| Crystal | Symmetry | Case | Method | Calculated band gap E_g [eV] | measured |
|---|---|---|---|---|---|
| GaAl2PSb2 | P3m1 | - | DFT-LDA | 0.2 | - |
| ordered Sn0.25Ge0.625Si0.125 | P3m1 | uniaxial strain ∥ [0001]: +1.5% | HSE06 hybrid DFT | 0.0 | - |
| ordered Sc0.5In0.5N | C2/m | uniaxial strain ∥ [001]: +2.4% | HSE06 hybrid DFT | 2.5 | - |
| cubic BaRuO3 | - | - | PBEsol+SOC | 0.0 | - |
| Ta4ZrNbW2Co4 | Amm2 | -0.75% biaxial strain in the (001) plane | HSE06 hybrid DFT | 0.0 | - |
| CsKPdCl4 | Pmmm | - | WC | 1.6 | - |
| β-Ga2Se3 | Cc | (001) biaxial strain, ε = +1.6% | DD-r²SCANH | 2.4 | unstrained Ga2Se3 (β, Cc): band gap = 2.04 eV (77 K, indirect, electroabsorption) |
| AlB2P2As | I-4m2 | - | DFT (PBEsol) | 0.5 | - |
| FrLuSe2 | R-3m | - | r2SCAN meta-GGA | 2.2 | - |
| NaCaLaBr6 | P3 | on the lattice of NaSrLaBr6 | GW (G0W0@r²SCAN) | 6.5 | - |
| RbIn4I5 | I4/m | (001) biaxial strain, ε = +1.5% | DFT-LDA | 1.3 | - |
| Föppl-structure LiO | - | uniaxial strain ∥ [11-20]: -0.5% | DD-RSH-CAM | 7.0 | unstrained LiO (P63/mmc): optical gap = 3.0 eV (powder, 295 K, UV/Vis diffuse reflectance) |
| CaMgAu2 | C2/m | - | DFT-LDA | 0.0 | - |
| BaAu2Ge2 | I4/mmm | - | HSE06 hybrid DFT | 0.0 | - |
| InTaO4 | Cmmm | (001) biaxial strain, ε = +4.5% | DD-RSH-CAM | 4.7 | - |
| In2GaP3 | I-4m2 | at 4 GPa | DFT (PBEsol) | 1.0 | - |